DFT results

Q: What does DFT-r2SCAN give for Ti3CN2 (Immm)?
A: The volume is 10 Å³ per atom.

Q: What does DFT-r2SCAN give for Mn2Pd5Zn (Pbam, no. 55)?
A: The density is 10.05 g/cm³, the energy above competing phases is -10 meV/atom, the cohesive energy is 4.06 eV/atom and the states at Fermi level is 0.24 per eV per atom.

Q: What does DFT-HSE06 give for BaCaSn (Pnma, no. 62)?
A: The computed band gap is 0.6 eV.

Task: estimate the G0W0 with spin-orbit coupling result for C12TeF10 (bis(pentafluorophenyl)tellurium) (P21, no. 4).
Answer: computed band gap 5.4 eV

Task: estimate the G0W0@HSE06 result for BaNb2O3(AsO4)2 (R-3m, no. 166).
Answer: least direct gap by G0W0 from HSE06 4.62 eV and excess of the least direct gap over the band gap by G0W0 from HSE06 0.00 eV

Q: What does r²SCAN+rVV10 give for RbSeS4 (P-1, no. 2)?
A: The energy of formation is -0.4 eV per atom.

Q: What does DFT-r2SCAN give for HfCo (Pm-3m, no. 221)?
A: The density is 12.46 g/cm³, the energy above competing phases is 68 meV/atom, the cohesive energy is 5.89 eV/atom and the states at Fermi level is 0.49 per eV per atom.

Task: estimate the DFT-r2SCAN result for the (01-12) surface of NiPd (R-3m).
Answer: work function 4.8 eV

Task: estimate the DFT-r2SCAN result for EuIrIn2 (Cmcm, no. 63).
Answer: largest atomic moment 6.72 μB, magnetisation 0.88 T, size of the spin polarisation at Fermi level 45 % and lead of parallel spins over the best other order 8 meV per magnetic atom

Task: estimate the DFT-r2SCAN result for the (110) Au2RhIn surface (P4/mmm, no. 123).
Answer: work function 4.8 eV

Task: estimate the DFT-r2SCAN result for the (01-2) surface of BaAl2GeS6 (P1).
Answer: surface energy 0.6 J/m²

Q: What does derived from diffusion Monte Carlo on cohesion (with LDA's fixed nodes) and from the RPA on formation and cohesion (on r²SCAN's orbitals) give for Ba4P2O (I4/mmm, no. 139)?
A: The shortfall of the RPA's cohesive energy is 0.08 eV per atom.

Q: What does DFT-r2SCAN give for the (131) ScNiSi3 surface (Cmmm, no. 65) (without spin polarization)?
A: The surface energy is 1.4 J/m².

Q: What does DFT-r2SCAN give for delta-tantalum(III) nitride?
A: The volume is 11 Å³ per atom.
As measured, TaN (P6/mmm) has a volume of 11.28 Å³/atom (diffraction).

Task: estimate the AMSET (on r²SCAN's bands) result for Zn2Sn2SbP3 (C2, no. 5).
Answer: mobility of electrons in the cell 4266.3 cm²/(V s) and mobility of holes in the cell 541.0 cm²/(V s)

Task: estimate the DFT-r2SCAN result for the (001) Cd2Ge2As3P surface (C2, no. 5).
Answer: surface energy 0.7 J/m²

Task: estimate the DFT-HSE06 result for KZnAs (P63/mmc, no. 194).
Answer: computed band gap 1.2 eV

Task: estimate the r²SCAN+rVV10 result for the (11-1) Mg2Si5N8 surface (Cc, no. 9) (remark: may be polar).
Answer: surface energy 2.6 J/m²

Q: What does DFT-r2SCAN give for the (01-11) Hf2(CN2)N2 surface (P-3m1, no. 164)?
A: The ionization potential is 5.7 eV.

Task: estimate the AFQMC on cohesion (against r²SCAN) result for Al2SiS (I-42d, no. 122).
Answer: correction by AFQMC to the cohesive energy 0.06 eV per atom

Task: estimate the DFT-r2SCAN result for the (0001) Fe3Co surface (P-6m2, no. 187).
Answer: surface energy 2.2 J/m²

Q: What does DFT-r2SCAN give for the (110) Re2Be surface (I4/mcm, no. 140)?
A: The surface energy is 4.0 J/m².

Q: What does the RPA on a reaction (on r²SCAN's orbitals) give for Rh5AuGa4 (P4/mmm, no. 123)?
A: The energy to give off solid Ga by the RPA is 1.46 eV per Ga atom.

Q: What does DFT-r2SCAN give for Ba3Si4P6 (P21/m, no. 11)?
A: The electronic permittivity by r2SCAN is 8.62.

Q: What does r²SCAN+rVV10 give for α-CoSn3 (without spin polarization)?
A: The volume is 20 Å³ per atom.

Task: estimate the DFT-r2SCAN result for Ti3Ta2C4 (C2/m, no. 12).
Answer: net moment 0.0 μB per atom

Q: What does DFT-r2SCAN give for SiNCl (Pca21, no. 29)?
A: The shear modulus is 24 GPa and the Young's modulus is 56 GPa.

Task: estimate the r²SCAN+rVV10 result for InGaTeS2 (Cmc21).
Answer: net moment 0.0 μB per atom

Task: estimate the r²SCAN+rVV10 result for the (01-2) C22H4O2F8 surface (P-1, no. 2).
Answer: surface energy 0.1 J/m²

Task: estimate the DFT-HSE06 result for SnSb2Te4 (R-3m, no. 166).
Answer: computed band gap 0.5 eV

Q: What does PBEsol+DMFT at 600 K with a fixed double counting give for TiMn (Pm-3m, no. 221)?
A: The magnetic ions' share of the states at the poorer edge of the gap by DMFT, taken as 0 if there is no gap or a wide band sets it is 0.00 %.

Q: What does DFT-PBEsol give for HfZr3C2 (P-3m1)?
A: The energy of formation is -0.6 eV per atom.